First-principles data

Formula  Symmetry  Case  Method  Remark  Result  expt.
Rb$_2$TeCl$_3$Br$_3$  No. 160  +1.5% uniaxial strain along [11-20]  DFT (PBEsol)  doubtful  directionally averaged hole effective mass (harmonic mean) 1.956 m0  -
ordered In₀.₂₅Ga₀.₂₅Al₀.₅Sb  P4̄m2, no. 115  -  PET-OMat-S (machine-learned potential)  -  single-crystal elastic constant C44 31.87 GPa  -
LaBeSbO  No. 129  -  DFT-LDA  -  calculated bandgap 0.57 eV  -
alpha-CsPbI$_3$  No. 221  -  LDA (VWN)  -  electron effective mass 0.16 m0  -
WMoGeSi$_3$  No. 38  +3% uniaxial strain along [100]  DFT (PBE)  -  distance from molybdenum to the furthest atom in its first coordination sphere 2.701 Å; mean transverse normal strain -0.386 %  -
V$_5$B$_2$Si  No. 140  -  DFT (PBEsol)  -  N(E) within ~0.4 eV of E$_F$ 0.472 states/eV per atom  -
Ge$_3$Si$_3$N$_8$  No. 166  +1.5% biaxial strain in the (0001) plane, other dimensions held  RPBE  -  electron effective mass 0.25 m0  -
Si$_2$CGe  No. 115  -  GFN1-xTB (tight binding)  -  volume per atom 16.3 Å³/atom  -
MoGeSi  I4mm  +1% biaxial strain in the (001) plane  PET-MAD-S 1.6 (machine-learned potential)  -  E$_{strain}$ 3.854 meV/atom; mean in-plane stress σ$_∥$ (positive = tensile) 4.296 GPa  -
Fe2GeS2Se  Pc  -  AM05  -  electron effective mass 1.08 m0  -
AuCo$_3$In$_4$  No. 156  -  MACE-MPA-0 (machine-learned potential)  -  E$_{form}$ 0.26 eV per atom  -
LiScFe$_2$O$_4$  No. 123  at 6 GPa  DFT (PBE)  -  N(E) within ~0.2 eV of E$_F$ 0.446 states/eV per atom; spin polarisation near the Fermi level -58.70 %; maximum local spin moment 2.457 μ_B  -
NiCoIn  P63/mmc  on the lattice of NiAuIn  DFT (PBEsol)  -  calculated bandgap 0.00 eV  -
Li$_3$As  No. 225  -  PET-OMAD-S (machine-learned potential)  without LO-TO splitting  ω$_{max}$(Γ) 380 1/cm  -
MoSSe  No. 187  -  DFT-LDA  -  calculated bandgap 0.70 eV  MoSSe (P3m1): optical gap 1.68 eV (film, 1 layer, photoluminescence)
Na9Ga4  Cmcm  -1.5% biaxial strain in the (001) plane  PET-OMat-S (machine-learned potential)  -  E$_{strain}$ 1.576 meV/atom; mean in-plane stress σ$_∥$ (positive = tensile) -0.642 GPa  -
ReSb$_4$  No. 2  -1% biaxial strain in the (100) plane  DFT (PBEsol)  -  N(E) within ~0.2 eV of E$_F$ 0.362 states/eV per atom; E$_{strain}$ 2.571 meV/atom; mean in-plane stress σ$_∥$ (positive = tensile) -1.583 GPa  -
LaYAl2O6  Imm2  -4.5% uniaxial strain along [001], other dimensions held  DFT (PBEsol)  -  uniaxial stress (tension positive) -20.66 GPa  -
NaNbSe$_2$  No. 194  +2.4% biaxial strain in the (0001) plane  MACE-MPA-0 (machine-learned potential)  -  lowest zone-center optical phonon frequency (negative if imaginary) 31.53 1/cm  -
SnSi$_3$CGe$_3$  No. 25  -  PET-OMAD-S (machine-learned potential)  -  Hill-averaged shear modulus G$_H$ 42.82 GPa; E$_{Hill}$ 109.8 GPa; Poisson's ratio (Voigt–Reuss–Hill average) 0.283; estimated Vickers hardness (empirical correlation) 6.465 GPa; v$_L$ (polycrystal) 5.481 km s⁻¹; transverse acoustic velocity v$_T$ in polycrystalline form 3.017 km s⁻¹  -
SnMgO$_2$  No. 99  -  PBE+D3(BJ)  -  lowest zone-center optical phonon frequency (negative if imaginary) 195.4 1/cm  -
rock-salt LiCl  Fm-3m  +2% biaxial strain in the (110) plane  DFT (PBEsol)  without LO-TO splitting  ω$_{max}$(Γ) 201 1/cm  LiCl (Fm-3m): highest zone-centre phonon 201 cm⁻¹ (film, far-infrared transmission)
Mn$_2$Fe$_3$Ni$_7$  No. 69  -  DFT (PBEsol)  -  distance from manganese to the furthest atom in its first coordination sphere 2.552 Å  -
SnHfO$_4$  No. 65  -  DFT (r2SCAN)  -  calculated lowest direct bandgap 2.986 eV  -
Ba$_2$PCl  No. 166  +4.5% uniaxial strain along [1-100]  DFT (PBE)  -  calculated bandgap 0.94 eV  -
Ba$_8$As$_4$OH$_2$  No. 139  +1% uniaxial strain along [001]  DFT (PBEsol)  -  cell length a 5.001 Å; c-axis length 35.86 Å; D$_{calc}$ 5.244 g cm⁻³; nearest-neighbor distance averaged over all atoms 2.815 Å; shortest Ba nearest-neighbour distance 2.501 Å; distance from barium to the furthest atom in its first coordination sphere 3.984 Å  -
GaAlNP  No. 25  +1.5% uniaxial strain along [100]  DFT (PBE)  doubtful  N(E) within ~0.2 eV of E$_F$ 0.030 states/eV per atom  -
KCO$_2$  No. 12  -  DFT (r2SCAN)  -  ⟨d⟩ from the K site to its 6 NNs 2.778 Å  -
PtHg$_2$  No. 225  -  PET-OMat-S (machine-learned potential)  -  volume per atom 23.2 Å³/atom  PtHg2 (P4/mmm): volume 21.33 Å³/atom (diffraction)
ScInN$_2$  No. 166  -  DFT (PBE)  -  volume per atom 12.3 Å³/atom  -
Al$_2$PAs  No. 160  -  DFT (PBEsol)  -  directionally averaged hole effective mass (harmonic mean) 0.287 m0  -
Cu2TlSe2  I4/mmm  -  DFT (PBEsol)  -  E$_{form}$ -0.24 eV per atom  formation enthalpy -118.6 kJ/mol (298 K, EMF of cells with a Cu+ solid electrolyte)